At the PBEsol+SOC level, D019 Fe3Ga in P6_3/mmc, hexagonal (spins parallel) shows a magnetic moment per atom of 1.58 μ_B/atom. According to LDA, Co2BC3 in Fmmm (remark: doubtful) has a magnetic moment per atom of 0.00 μ_B/atom. According to GGA-PBEsol, Gd3SbO3 in C2/m (at 20 GPa) (remark: not the ground state) has a magnetic moment per atom of 3.00 μ_B/atom. At the vdW-DF2 level, Mn2NiZnC in P4/mmm shows a magnetic moment per atom of 0.84 μ_B/atom. According to GGA-PBEsol, Mn2Pd3Al in P4mm, tetragonal (spins alternating (110) planes) has a magnetic moment per atom of 0.00 μ_B/atom. According to HSE, IrIn2BiO8 in Cmmm, orthorhombic (+0.8% biaxial strain in the (001) plane) has a magnetic moment per atom of 0.17 μ_B/atom. According to WC, K2NiF4-type Rb2NiF4 (spins parallel) has a magnetic moment per atom of 0.29 μ_B/atom. According to r²SCAN, Ca2FeMoO6 in P4/mmm, tetragonal (remark: doubtful) has a magnetic moment per atom of 0.38 μ_B/atom. In experiments on Ca2FeMoO6 (monoclinic double perovskite, P21/c), the saturation moment per atom is 0.37 μB (ceramic, SQUID magnetometry). According to PBEsol+SOC, Ni7Ge in P-6m2, hexagonal (+3.6% biaxial strain in the (0001) plane) has a magnetic moment per atom of 0.32 μ_B/atom. According to GGA-PBEsol, HfMn3Li8 in P3m1, trigonal (remark: not the ground state) has a magnetic moment per atom of 0.91 μ_B/atom. At the GGA-PBEsol level, Mn3CoPtNi in P4mm, tetragonal shows a magnetic moment per atom of 2.21 μ_B/atom. At the LDA level, manganese(III) iodide (MnI3) in P6_3/mcm, hexagonal (spins parallel) shows a magnetic moment per atom of 0.97 μ_B/atom. According to r²SCAN, CmPt2 in Fd-3m, cubic has a magnetic moment per atom of 2.35 μ_B/atom. At the r²SCAN level, FeRuO4 in Imm2, orthorhombic (remark: doubtful: the cell isn't fully relaxed) shows a magnetic moment per atom of 0.03 μ_B/atom. According to GGA-PBEsol, Nb2Co3Sn2 in R3m, rhombohedral has a magnetic moment per atom of 0.25 μ_B/atom. At the BEEF-vdW level, Fe2Ni9Pb in P4/mmm (on the lattice of Fe2Ni9Ge) shows a magnetic moment per atom of 0.84 μ_B/atom. According to LAK, RaMoF6 in R-3m, rhombohedral has a magnetic moment per atom of 0.25 μ_B/atom. At the GGA-PBEsol level, Mn3Cr5Fe3Si5 in R3m, rhombohedral (+3% biaxial strain in the (0001) plane) (remark: doubtful) shows a magnetic moment per atom of 0.01 μ_B/atom. At the MS-B86bl level, CoCrRhSe4 in Cm, monoclinic (spins parallel) shows a magnetic moment per atom of 0.33 μ_B/atom. According to r²SCAN, half-Heusler DyAuPb has a magnetic moment per atom of 1.61 μ_B/atom. According to GGA-PBEsol, MnRu2Co3 in C2/m, monoclinic (remark: doubtful) has a magnetic moment per atom of 0.11 μ_B/atom. According to r²SCAN+rVV10, TiVMn2S8 in P1 has a magnetic moment per atom of 0.58 μ_B/atom. At the r²SCAN level, PuRu2Si2 in Fmmm (+2.4% biaxial strain in the (001) plane) (remark: not the ground state; doubtful: the cell isn't fully relaxed) shows a magnetic moment per atom of 0.03 μ_B/atom. At the GGA-PBEsol level, Ag2CoSiTe4 in I-42m (+0.8% biaxial strain in the (001) plane) shows a magnetic moment per atom of 0.24 μ_B/atom. At the SCAN+rVV10 level, Cr3Al4 in I4/mmm (-0.8% biaxial strain in the (001) plane) shows a magnetic moment per atom of 0.29 μ_B/atom. According to HSE, RuNi2Ga in P4/mmm (on the lattice of FeNi2Ga) (remark: doubtful) has a magnetic moment per atom of 0.67 μ_B/atom. According to HLE17, Fe6In2N in P4/mmm, tetragonal has a magnetic moment per atom of 1.63 μ_B/atom. According to HSE, LuVO3 perovskite (at 5 GPa) has a magnetic moment per atom of 0.40 μ_B/atom. According to GGA-PBEsol, Co3Ag2Cu2 in Cm, monoclinic (at 15 GPa) has a magnetic moment per atom of 0.64 μ_B/atom. According to PBEsol+SOC, gadolinium dicarbide (GdC2) in C2/c, monoclinic has a magnetic moment per atom of 2.27 μ_B/atom. At the GGA-PBEsol level, WMoIr2Co4 in Amm2, orthorhombic (-1% biaxial strain in the (001) plane) shows a magnetic moment per atom of 0.13 μ_B/atom. According to optB88-vdW, copper thiochromite (CuCr2S4) in I4_1/amd, tetragonal (+2% biaxial strain in the (001) plane, other dimensions held) has a magnetic moment per atom of 0.72 μ_B/atom. Experimentally, unstrained CuCr2S4 (normal spinel, Fd-3m) has a saturation moment per atom of 0.654 μB.